First-principles data

DFT-PBEsol run on SrPd2As2 [I4/mmm] finished: unit cell dimension a = 4.360 angstrom, c-axis length = 10.22 angstrom, mass density = 7.694 g/cm^3, nearest-neighbor distance averaged over all atoms = 2.690 angstrom, shortest interatomic distance = 2.529 angstrom; vs expt.: a = 4.376, c = 10.167 Å (ThCr2Si2-type, collapsed tetragonal, powder XRD)